Simulation summary

- barium metaniobate (BaNb₂O₆) (Pbam, orthorhombic): MACE-MPA-0+D3(BJ) (machine-learned potential) cell volume per atom 14.2 Å³/atom; vs measured: BaNb2O6 (P21/c): volume 13.86 Å³/atom (diffraction)
- SrCa₅Se₆ (P-62m, hexagonal): HSE06 cell volume per atom 27.3 Å³/atom
- GaAl₄P₂Sb₃ (Imm2, orthorhombic): r²SCAN cell volume per atom 25.5 Å³/atom
- V₂TiGa₂ (P4/mbm, tetragonal): HSE12s cell volume per atom 14.4 Å³/atom
- IrFe₃Ru₅ (Imm2, orthorhombic): PBEsol cell volume per atom 12.6 Å³/atom
- LiScAuAl (F-43m, cubic): PET-OMat-S (machine-learned potential) cell volume per atom 16.7 Å³/atom
- Ag₄Ta₃NbO₁₂ (Im-3m, cubic): HSE06 cell volume per atom 12.4 Å³/atom
- K₂RuBr₆ (C2/m, monoclinic): PET-OMat-S (machine-learned potential) cell volume per atom 32.6 Å³/atom
- Hf₂PtSe₄Te₂ (Cm, monoclinic): PET-MAD-S 1.6+D3(BJ) (machine-learned potential) cell volume per atom 25.5 Å³/atom
- VRuTe₃ (R-3, rhombohedral): BEEF-vdW cell volume per atom 24.1 Å³/atom
- RbICl (P-1, triclinic): PBEsol cell volume per atom 39.8 Å³/atom
- Ca₃Pd₂In₃Ge (P-62m, hexagonal): PBEsol cell volume per atom 22.5 Å³/atom
- Rb₂AgNiF₆ (Fm-3m, cubic): r²SCAN cell volume per atom 14.9 Å³/atom
- FeCoNi₃ (I4mm, tetragonal): MEAM (force field) cell volume per atom 11.2 Å³/atom
- WSnTe4 (P1): optB88-vdW cell volume per atom 30.7 Å³/atom
- BaSrCa₄P₄ (C2/m, monoclinic): r²SCAN cell volume per atom 29.9 Å³/atom
- Cs3Au2Br (P4/mmm): MS1 cell volume per atom 42.3 Å³/atom
- CeAu₄Zn₂ (I4/mmm, tetragonal): MS-PBEl (remark: doubtful: the cell isn't fully relaxed) cell volume per atom 18.2 Å³/atom
- CuAl2-type In2Cu (I4/mcm): MACE-MPA-0 (machine-learned potential) cell volume per atom 20.3 Å³/atom
- Ba₂CaZn₁₁ (Immm, orthorhombic): PBEsol cell volume per atom 21.0 Å³/atom
- CdI2-type zirconium diselenide: rev-vdW-DF2 cell volume per atom 25.2 Å³/atom
- Na2MoCl4F2 (C2/m): r²SCAN cell volume per atom 20.4 Å³/atom
- Mg₂GaGe (P2₁/m, monoclinic): PET-MAD-S 1.6 (machine-learned potential) cell volume per atom 19.6 Å³/atom
- L21 MnCu₂Al: PBEsol cell volume per atom 12.5 Å³/atom; vs measured: volume 13.17 Å³/atom (diffraction)
- lead hexafluorozirconate (PbZrF₆) (Cmme, orthorhombic): r2SCAN+rVV10 cell volume per atom 13.8 Å³/atom
- YInSn (P3m1, trigonal): r²SCAN cell volume per atom 27.5 Å³/atom
- Pd₂CuAl (I4/mmm, tetragonal): r2SCAN+D3(BJ)-ATM cell volume per atom 13.5 Å³/atom
- Mn2Pd6Ag (C2/m): MACE-MPA-0 (machine-learned potential) (remark: not the ground state) cell volume per atom 15.6 Å³/atom
- MgCu₆Zn₆ (P6/mmm, hexagonal): PET-MAD-S 1.6 (machine-learned potential) cell volume per atom 13.5 Å³/atom
- WSeO₆ (P312, trigonal): PBEsol cell volume per atom 10.2 Å³/atom
- Ti₂Ni₂Sn (P4₂/mnm, tetragonal): PBEsol cell volume per atom 14.4 Å³/atom
- YPd₆Sb (P4/mmm, tetragonal): r²SCAN cell volume per atom 16.7 Å³/atom